cubic O6 Pb2 Sn1 Ti1 [Fm-3m], at 3 gigapascals | r²SCAN+SOC | shear modulus (Hill average): 57.36 GPa | Young's modulus (Hill average): 156.7 GPa | elastic constant C11: 325.9 GPa | elastic constant C12: 129.2 GPa | elastic constant C44: 39.35 GPa
hexagonal Al1 B3 N4 [P-6m2] | rVV10 | formation energy: -0.66 eV/atom
InGaZnO4 [R3m], +0.75% biaxial strain in the (0001) plane | PET-OMAD-S+D3(BJ) (machine-learned potential) | volume: 11.6 Å³/atom
tetragonal ordered Hf0.5Zr0.5O2 [I41/a] | GGA-PBE (remark: doubtful: it includes the strain energy of another functional's geometry) | formation energy: -3.46 eV/atom
SrRuO3 [I4/mcm], +1.2% uniaxial strain along [100] | WC | density of states within about 0.2 eV of the Fermi level: 0.547 states/eV per atom | spin polarisation near the Fermi level: -19.44 % | largest spin moment on one atom: 1.046 μB [experiment: unstrained SrRuO3 (perovskite, Pnma): ordered moment = 1.4 μB (for Ru, neutron diffraction)]
FeCoC2O6 [R-3], -2.4% biaxial strain in the (0001) plane | SevenNet-l3i5 (machine-learned potential) | energy relative to the unstrained cell: 8.237 meV/atom | mean in-plane stress, positive in tension: -5.617 GPa
Nb2Zr2TiN5 [R-3m], on the lattice of Hf2Zr2TiN5 | GGA-PBEsol (remark: doubtful: the k-mesh, or the interpolation on it, may be too coarse) | density of states within about 0.2 eV of the Fermi level: 0.384 states/eV per atom
orthorhombic molybdenum hemicarbide [Pbcn], at 7.5 gigapascals | LDA | longest distance from C to its first shell of neighbours: 2.085 Å | change in volume: -2.153 %
MgZnO2 [C2/m], at 7.5 GPa | GGA-PBEsol | theoretical band gap: 2.38 eV [experiment: MgZnO2 (alloy, P63mc): band gap = 4.5 eV (film)]
tetragonal ordered Sn0.5Ge0.25Si0.25O2 [I-4] | GGA-PBE | formation energy: -1.76 eV/atom
bcc elemental tantalum | GGA-PBE | lattice constant a: 3.320 Å | density: 16.43 g/cm³ | mean distance to the nearest neighbour: 2.875 Å [experiment: a = 3.303 Å (cubic), density = 16.654 g/cm³ (at STP)]
TiO2(B) [C2/m], +3.6% uniaxial strain along [010] | LDA | hole mass (harmonic mean over directions): 3.491 m_e | energy relative to the unstrained cell: 11.94 meV/atom | uniaxial stress, positive in tension: 9.205 GPa [experiment: unstrained TiO2 (anatase, I41/amd): hole mass = 0.8 m_e (298 K)]
HfV4C3 [P63/mmc], +1% uniaxial strain along [0001] | PET-MAD-S 1.6 (machine-learned potential) | volume: 11.3 Å³/atom
cubic C1 Ca3 Se1 [Pm-3m] | GGA-PBEsol (remark: without LO-TO splitting) | highest zone-center phonon: 386 cm-1
orthorhombic ordered Ta0.5Nb0.5P [Imm2], (010)-plane biaxial strain: -2% | PET-MAD-S 1.6 (machine-learned potential) | lowest optical phonon at the zone centre (negative if imaginary): 156.4 cm⁻¹
hcp Rh [P63/mmc], at 6 GPa | PET-OMat-S (machine-learned potential) | lowest optical phonon at the zone centre (negative if imaginary): 140.8 cm⁻¹
rock salt hafnium(III) nitride, +3.6% biaxial (111) strain at constant perpendicular cell length | GGA-PBEsol (remark: doubtful) | energy relative to the unstrained cell: 54.32 meV/atom
Li2TaNbO6 [R3] | GW (G0W0@PBE) | theoretical smallest direct gap: 5.183 eV
orthorhombic ordered In0.5Al0.5P0.5As0.5 [Pmm2], +5.4% shear deformation between [100] and [010] | r²SCAN0 | theoretical band gap: 2.44 eV
rhombohedral C3 Hf1 N6 Sr1 [R3] | PET-OMAD-S (machine-learned potential) | formation energy: -0.71 eV/atom
Sc4AlN5 [R-3m], +2.4% uniaxial strain along [0001] | GGA-PBEsol (remark: doubtful: the gap is so narrow that the bands may be crossed or inverted) | theoretical smallest direct gap: 1.121 eV
tetragonal Cs2 O8 Ta2 Y1 [P4/mmm] | r²SCAN (remark: doubtful) | density of states within about 0.4 eV of the Fermi level: 0.380 states/eV per atom
2H-SnS2 [P-3m1], +1% uniaxial strain along [1-100], other dimensions held | HSE | theoretical smallest direct gap: 2.288 eV [experiment: unstrained SnS2 (CdI2 type (C6), P-3m1): smallest direct gap = 2.88 eV (direct transition, optical absorption)]
tetragonal ordered Cd0.2Zn0.8Se [I-4m2], -0.8% [110] uniaxial strain | GGA-PBE | mean transverse strain: 0.300 %